## Nb3AsP2 (space group Cm), +2% biaxial strain in the (010) plane
PBEsol results
volume: 16.4 Å³/atom

## TiNb3CN3 (space group P4/mmm)
PET-OMat-S (machine-learned potential) results
remark: without LO-TO splitting
highest zone-center phonon frequency: 553 cm-1

## MgCd₂ZnS₄ (space group Pm, monoclinic), -1.2% (001) biaxial strain
LDA results
hole mass (harmonic mean over directions): 0.433 m_e
energy relative to the unstrained cell: 1.823 meV/atom
mean in-plane stress, positive in tension: -1.107 GPa

## HfZrN2 (space group P-6m2), +2.4% biaxial strain in the (0001) plane, other dimensions held
PBE results
density of states within about 0.2 eV of the Fermi level: 0.262 states/eV per atom
energy relative to the unstrained cell: 25.67 meV/atom
mean in-plane stress, positive in tension: 13.95 GPa

## MnHfPTe₂, atomically thin sheet
PBE results
net magnetic moment: 0.64 μB/atom

## Cs₂BiSbO₄ (space group C2, monoclinic)
PBE results
lattice constant a: 8.377 Å
lattice constant b: 9.956 Å
lattice constant c: 5.891 Å
density: 5.339 g/cm³
mean distance to the nearest neighbour: 2.288 Å
β of the conventional cell: 123.2 °

## HfNbO4 (space group P21/m)
PBE results
density of states within about 0.4 eV of the Fermi level: 0.349 states/eV per atom

## WMo3O12 (space group Pm), +0.75% biaxial strain in the (001) plane
rev-vdW-DF2 results
hole mass (harmonic mean over directions): 1.851 m_e
energy relative to the unstrained cell: 1.071 meV/atom
mean in-plane stress, positive in tension: 1.878 GPa

## NiO (space group R3̄m, rhombohedral), +1.5% (0001) biaxial strain
AM05+U results
largest spin moment on one atom: 1.673 μB
experiment: unstrained NiO (NaCl type, rhombohedrally distorted, R-3m): ordered moment 1.8 μB (for Ni)

## Cd₂MnZnTe₄ (space group Cm, monoclinic), ε_[100] = +3%, uniaxial
SevenNet-0+D3(BJ) (machine-learned potential) results
energy relative to the unstrained cell: 3.079 meV/atom
uniaxial stress, positive in tension: 1.044 GPa

## ordered ZnS₀.₅Se₀.₅ (space group P4̄m2, tetragonal), ε_[100] = -0.5%, uniaxial
PBEsol results
calculated smallest direct gap: 1.529 eV

## Zn₃S₂Te (space group P3m1, trigonal)
Stillinger-Weber (force field) results
elastic constant C44: 27.19 GPa
Poisson's ratio (Hill average): 0.344
longitudinal speed of sound in a polycrystal: 5.746 km/s
transverse speed of sound in a polycrystal: 2.805 km/s
elastic Debye temperature: 330.5 K

## LiCNi₃ (space group Pm3̄m, cubic)
WC results
density of states within about 0.2 eV of the Fermi level: 1.002 states/eV per atom
largest spin moment on one atom: 0.002 μB

## NbWGeSi₃ (space group Cm, monoclinic)
PBEsol results
calculated band gap: 0.00 eV

## FeTe (space group Cmcm)
PBEsol results
remark: not the ground state
density: 8.744 g/cm³
mean distance to the nearest neighbour: 2.609 Å
lattice constant a: 3.881 Å
lattice constant b: 6.817 Å
lattice constant c: 5.268 Å
mean distance from the Fe site to its 8 nearest neighbours: 2.618 Å
experiment: FeTe (tetragonal, P4/nmm): density 6.8 g/cm³ (298 K)

## CoRuAl2 (space group Fm-3m)
MACE-MPA-0 (machine-learned potential) results
longitudinal speed of sound in a polycrystal: 7.231 km/s
transverse speed of sound in a polycrystal: 4.201 km/s
elastic Debye temperature: 596.2 K

## alpha-quartz GeO2 (space group P3221)
r²SCAN results
lowest optical phonon at the zone centre (negative if imaginary): 120.9 cm⁻¹

## B₂NP (space group C2/m, monoclinic)
r²SCAN results
remark: doubtful: it includes the strain energy of another functional's geometry
formation energy: -0.33 eV/atom

## InGa₃Al₂As₆ (space group P3m1, trigonal)
TPSS results
mean electron effective mass: 0.05 m_e

## CdSiO₃ (space group C2/m, monoclinic), at 6 GPa
PBE0@PBE results
calculated smallest direct gap: 4.083 eV
experiment: CdSiO3 (P21/c) at ambient pressure: band gap 5.1 eV (powder, 10 K, synchrotron UV-VUV luminescence excitation edge)

## Ba₂CoS₂Br₂ (space group I4/mmm, tetragonal), ferromagnetic (101) sheets with alternating magnetization
PBE results
volume: 28.0 Å³/atom

## WSSe (space group P6̄m2, hexagonal), -2.4% (0001) biaxial strain
PBE+D3(BJ) results
lattice constant a: 3.136 Å
lattice constant c: 25.14 Å
density: 9.151 g/cm³
mean distance to the nearest neighbour: 2.448 Å
shortest distance from W to its first shell of neighbours: 2.397 Å
longest distance from W to its first shell of neighbours: 2.518 Å

## TiMoSi₂ (space group Pmm2, orthorhombic)
PBE results
volume: 14.8 Å³/atom

## Ti₂Rh₅Cu₂Al₅ (space group P4mm, tetragonal)
rev-vdW-DF2 results
density of states within about 0.4 eV of the Fermi level: 0.503 states/eV per atom